Computed values

PBEsol run on monoclinic Ti₂Te₃ (Cm, monoclinic) (remark: the magnetic order is undecided) finished: maximum local magnetic moment = 0.55 μB, saturation magnetization = 0.02 T, absolute spin polarisation at the Fermi level = 6 %
r2SCAN run on W4CoIr3 (Pmm2) finished: maximum local magnetic moment = 1.08 μB, saturation magnetization = 0.00 T, absolute spin polarisation at the Fermi level = 0.00 %, energy change from FM to the most stable non-FM ordering = -14 meV per magnetic atom
r2SCAN+rVV10 run on monoclinic CoHf₂Te₂ (C2/m, monoclinic) finished: maximum local magnetic moment = 1.19 μB, saturation magnetization = 0.00 T, absolute spin polarisation at the Fermi level = 0.00 %, energy change from FM to the most stable non-FM ordering = -17 meV per magnetic atom
HSE06 run on monoclinic Rb₂GdLuO₄ (P2/m, monoclinic) finished: maximum local magnetic moment = 6.88 μB, saturation magnetization = 0.00 T, energy change from FM to the most stable non-FM ordering = -1 meV per magnetic atom
r2SCAN run on tetragonal Sr₈NiFe₆RhO₂₄ (P4/mmm, tetragonal) finished: maximum local magnetic moment = 3.19 μB, saturation magnetization = 0.69 T, absolute spin polarisation at the Fermi level = 62 %, energy change from FM to the most stable non-FM ordering = 22 meV per magnetic atom
r2SCAN run on tetragonal MnCoNiGa (P4/nmm, tetragonal) finished: maximum local magnetic moment = 3.35 μB, saturation magnetization = 1.24 T, absolute spin polarisation at the Fermi level = 52 %, energy change from FM to the most stable non-FM ordering = 57 meV per magnetic atom [lab value: MnCoNiGa (F-43m): saturation moment per atom = 1.117 μB (5 K, SQUID magnetometry)]
r2SCAN+U+rVV10 run on triclinic Mn₂GeSi₄O₁₂ (P-1, triclinic) finished: maximum local magnetic moment = 4.13 μB, saturation magnetization = 0.00 T, energy change from FM to the most stable non-FM ordering = -36 meV per magnetic atom
r2SCAN run on FeNiB2 (Pmmn) finished: maximum local magnetic moment = 1.61 μB, saturation magnetization = 0.00 T, absolute spin polarisation at the Fermi level = 0.00 %, energy change from FM to the most stable non-FM ordering = -18 meV per magnetic atom
r2SCAN run on orthorhombic NiRh₂ (Immm, orthorhombic) finished: maximum local magnetic moment = 0.83 μB, saturation magnetization = 0.52 T, absolute spin polarisation at the Fermi level = 21 %, energy change from FM to the most stable non-FM ordering = 6 meV per magnetic atom
r2SCAN run on orthorhombic FeAlB (Cmcm, orthorhombic) finished: maximum local magnetic moment = 1.54 μB, saturation magnetization = 0.57 T, absolute spin polarisation at the Fermi level = 20 %, energy change from FM to the most stable non-FM ordering = 33.4 meV per magnetic atom
r2SCAN run on monoclinic TaRuTe₂ (P2/c, monoclinic) (remark: the magnetic order is undecided) finished: maximum local magnetic moment = 0.31 μB, saturation magnetization = 0.00 T, absolute spin polarisation at the Fermi level = 0.00 %, energy change from FM to the most stable non-FM ordering = -1 meV per magnetic atom
r2SCAN run on rhombohedral NaO (R-3m, rhombohedral) (remark: the magnetic order is undecided) finished: maximum local magnetic moment = 0.98 μB, saturation magnetization = 0.46 T, absolute spin polarisation at the Fermi level = 100 %, energy change from FM to the most stable non-FM ordering = 0.0 meV per magnetic atom
r2SCAN+rVV10 run on Hf2Ge8TaMoF32 (P-1) (remark: the magnetic order is undecided) finished: maximum local magnetic moment = 1.72 μB, saturation magnetization = 0.05 T, energy change from FM to the most stable non-FM ordering = 0.0 meV per magnetic atom
r2SCAN run on orthorhombic Mn₅GaN₂ (Cmmm, orthorhombic) finished: maximum local magnetic moment = 3.12 μB, saturation magnetization = 0.00 T, absolute spin polarisation at the Fermi level = 0.00 %, energy change from FM to the most stable non-FM ordering = -116 meV per magnetic atom
r2SCAN run on monoclinic NaSr₆O₆(O₂) (Cm, monoclinic) (remark: the magnetic order is undecided) finished: maximum local magnetic moment = 0.32 μB, saturation magnetization = 0.05 T, energy change from FM to the most stable non-FM ordering = 0.0 meV per magnetic atom
r2SCAN+rVV10 run on Mn2AlN3 (Cm) finished: maximum local magnetic moment = 3.73 μB, saturation magnetization = 0.00 T, energy change from FM to the most stable non-FM ordering = -145.4 meV per magnetic atom
r2SCAN run on trigonal VCrSnSb (P3m1, trigonal) finished: maximum local magnetic moment = 3.34 μB, saturation magnetization = 0.00 T, absolute spin polarisation at the Fermi level = 0.00 %, energy change from FM to the most stable non-FM ordering = -59 meV per magnetic atom
r2SCAN run on KRh2O4 (Pmmn) (remark: the magnetic order is undecided) finished: maximum local magnetic moment = 0.09 μB, saturation magnetization = 0.00 T, absolute spin polarisation at the Fermi level = 2 %, energy change from FM to the most stable non-FM ordering = 1 meV per magnetic atom
r2SCAN+U run on triclinic Mg₄InV₃P₁₆O₄₈ (P-1, triclinic) (remark: the magnetic order is undecided) finished: maximum local magnetic moment = 2.28 μB, saturation magnetization = 0.05 T, energy change from FM to the most stable non-FM ordering = -2 meV per magnetic atom
r2SCAN run on tetragonal Fe₈Co₁₁Ge₄ (P-42m, tetragonal) finished: maximum local magnetic moment = 3.10 μB, saturation magnetization = 1.76 T, absolute spin polarisation at the Fermi level = 94 %, energy change from FM to the most stable non-FM ordering = 154 meV per magnetic atom
r2SCAN+rVV10 run on monoclinic RbFeSe₂ (C2/c, monoclinic) finished: maximum local magnetic moment = 3.34 μB, saturation magnetization = 0.00 T [lab value: ordered moment = 2.66 μB (for Fe, by neutron diffraction)]
r2SCAN run on W2Ni3Si (P63/mmc) (remark: the magnetic order is undecided) finished: maximum local magnetic moment = 0.46 μB, saturation magnetization = 0.25 T, absolute spin polarisation at the Fermi level = 14 %, energy change from FM to the most stable non-FM ordering = 0.0 meV per magnetic atom
r2SCAN run on ScZr3Fe2Al6 (R3m) finished: maximum local magnetic moment = 2.61 μB, saturation magnetization = 0.16 T, absolute spin polarisation at the Fermi level = 3 %, energy change from FM to the most stable non-FM ordering = 44 meV per magnetic atom
r2SCAN+rVV10 run on monoclinic GdO₂ (C2/m, monoclinic) finished: maximum local magnetic moment = 6.85 μB, saturation magnetization = 0.00 T, energy change from FM to the most stable non-FM ordering = -3 meV per magnetic atom